Simulation summary

crystal & space group & case & method & result & observed \\
\hline
CuIn$_2$AsTe$_2$ & No. 119 & - & DFT-HSE06 & volume per atom 30 Å³/atom & - \\
TaS & No. 187 & - & DFT-r2SCAN & density ρ 11.53 g/cc; energy above the convex hull of competing phases 247 meV atom⁻¹; cohesive energy per atom 6.26 eV per atom; DOS at E$_F$ 0.58 per eV per atom & TaS (phase not stated): density = 9.2 g/cm³ \\
Zr$_2$TiN & No. 71 & - & DFT-r2SCAN & theoretical E$_g$ 0.0 eV & - \\
CdBeS$_2$ & No. 33 & - & DFT-HSE06 & theoretical direct gap E$_g$^dir 3.60 eV; bandgap calculated with spin–orbit coupling (SOC) 3.58 eV & - \\
CaF$_2$ & No. 225 & - & DFT-r2SCAN & B$_0$ 90 GPa & bulk modulus = 82.71 GPa (single crystal) \\
plagionite (Pb$_5$Sb$_8$S$_{17}$) & - & - & DFT-HSE06 & theoretical E$_g$ 2.0 eV & band gap = 1.53 eV (powder, diffuse reflectance absorption edge) \\
La$_4$Pt$_2$Bi & No. 63 & - & r2SCAN+rVV10 & resistivity–MFP product 33.7 10⁻¹⁶ Ω m²; resistivity × electron MFP, best axis 27.3 10⁻¹⁶ Ω m²; ρλ along the worst axis 44.2 10⁻¹⁶ Ω m²; transport spin polarization (negative if minority spins dominate) 0.00 % & - \\
Pd4AuB & C2/m & (11-2) surface & DFT-r2SCAN & work function φ 4.8 eV & - \\
ScRh3Ge2 & P63/mmc & - & DFT-r2SCAN & net spin moment 0.0 μ_B/atom & - \\
Ra$_5$Nb$_4$O$_{15}$ & No. 164 & - & DFT-r2SCAN & phonon thermal conductivity κ$_{ph}$ in the direction where it is highest, from the Boltzmann equation with r2SCAN at 300 K 1.64 W/m-K & - \\
LuFe$_2$Si$_2$ & No. 139 & - & DFT-r2SCAN & rigidity modulus 69 GPa; Young's modulus 177 GPa & - \\
Ba$_5$Bi$_2$O$_2$ & No. 9 & - & r2SCAN+rVV10 & rigidity modulus 14 GPa; Young's modulus 37 GPa & - \\